compound	space group	system	theory	remark	result	measured
RuTaGe	P4/nmm	-	GGA-PBE	-	calculated density 12.10 g cm⁻³; mean nearest-neighbor separation 2.534 Å; a-axis lattice constant 3.817 Å; c lattice constant 6.682 Å; Ru-site bond length averaged over the 9 nearest neighbours 2.763 Å	-
ordered Zr0.5Ti0.5Si2	Pmmn	+1% biaxial strain parallel to (010)	r²SCAN	-	volume 15.7 Å3/atom	-
ordered In0.75Al0.25Sb0.5As0.5	C2	+0.8% biaxial strain parallel to (100)	r²SCAN	-	first-shell In bond distance (max.) 2.839 Å; out-of-plane strain normal to (100) -0.849 %	-
Sn8Ni3Au5	P-3m1	-	GGA-PBE	-	electronic DOS in a window of about ±0.4 eV centered on the Fermi energy 0.409 states/eV per atom	-
La2AuAgAl6	P4mm	-	PET-OMAD-S (machine-learned potential)	-	enthalpy of formation -0.50 eV/atom	-
HfNb	C2/m	-	GGA-PBEsol	-	volume 19.6 Å3/atom	-
PtSe2	-	sheet, +3% biaxial strain in its plane	GFN1-xTB (tight binding)	-	calculated lowest direct bandgap 0.992 eV	-
Ge5Si3	P3m1	-	SCAN	-	calculated bandgap 0.53 eV	-
TiAl2MgO6	R-3	-	revPBE	-	calculated lowest direct bandgap 3.273 eV	-
Ni2Pt2CoSi4	P3m1	[0001] axis strained uniaxially by +1%	GGA-PBE	-	volume 14.5 Å3/atom	-
ZrSnS4	-	sheet	optB88-vdW	-	mean in-plane stiffness (2D Young's modulus) 58.90 N/m	-
Cr2FeKO8	C2/m	-	GGA-PBE	-	harmonic mean of the directional hole effective masses 2.814 m_e; largest atomic spin magnetic moment 3.882 Bohr magnetons	-
rock-salt ZnTe	Fm-3m	-	r²SCAN	-	volume 23.5 Å3/atom	ZnTe (F-43m): volume = 28.08 Å³/atom (diffraction)
CaPbAl4Se8	P422	-	PET-MAD-S 1.6 (machine-learned potential)	-	Hill-averaged shear modulus G_H 20.47 GPa; Hill-averaged Young's modulus 51.89 GPa; elastic tensor component C11 50.93 GPa; elastic tensor component C12 29.09 GPa; elastic tensor component C13 19.82 GPa; elastic tensor component C33 105.0 GPa	-
ZrTe2	P-3m1	+0.75% biaxial strain parallel to (0001)	PBE+D3(BJ)	-	lowest zone-centre optic mode frequency (negative when imaginary) 101.0 cm⁻¹	-
GeSb2Te4	-	sheet, +2% uniaxial strain along a shortest lattice vector	GGA-PBE	doubtful	E_vac − E_CBM 4.39 eV	-
alpha-V2O5	Pmmn	-	BLYP	doubtful: it relaxed to a cell whose proportions differ from the given one's by over 8%	volume 14.6 Å3/atom	volume = 12.65 Å³/atom (diffraction)
BaSnZr2O6	P4/mmm	-	PBE+U	-	volume 14.9 Å3/atom	-
MgCaSi	Pnma	-0.75% biaxial strain parallel to (001)	HSE	doubtful: the step to a band edge, which was taken from another method's bands, may not hold here	calculated lowest direct bandgap 0.310 eV	unstrained MgCaSi (Pnma): band gap = 0.26 eV (photoemission)
LuScO3	R3	-	r²SCAN	-	CBM effective mass 3.87 m_e	-
SnTaSe4	P2/m	-	DFT-LDA	doubtful: it includes the strain energy of another functional's geometry	enthalpy of formation -0.53 eV/atom	-
zinc-blende ZnS	-	+2% biaxial strain parallel to (111)	GGA-PBE	without LO-TO splitting	highest Γ-point phonon frequency 254 cm⁻¹	unstrained ZnS (F-43m): highest zone-centre phonon = 277 cm⁻¹ (Raman scattering at room temperature)
ScLiAs2O7	C2	[100] axis strained uniaxially by +2.4%	GLLB-SC	-	CBM effective mass 0.66 m_e	-
HfMoN2	P-3m1	-	SevenNet-0 (machine-learned potential)	-	lowest zone-centre optic mode frequency (negative when imaginary) 66.46 cm⁻¹	-